Crystal; Space group; measured; Functional; Remark; Result
Cl5 Hg7 In1 S6; No. 2; -; rev-vdW-DF2; -; "unit cell dimension a 7.485 Å; b-axis lattice constant 10.505 Å; unit-cell parameter c 13.850 Å; α 109.15 deg; lattice angle β 105.40 deg; interaxial angle gamma 93.27 deg"
rutile MnF2; No. 136; -; r2SCAN; the highest polar mode's; zone-center TO phonon frequency 363 cm^-1
Pb3 Y5; No. 193; -; r2SCAN; -; cohesive energy E_coh 4.38 eV/atom
Eu1 Ge1 K2 Se5; No. 14; volume = 29.22 Å³/atom (167 K, diffraction); rev-vdW-DF2; -; average volume per atom 28.7 Å3/atom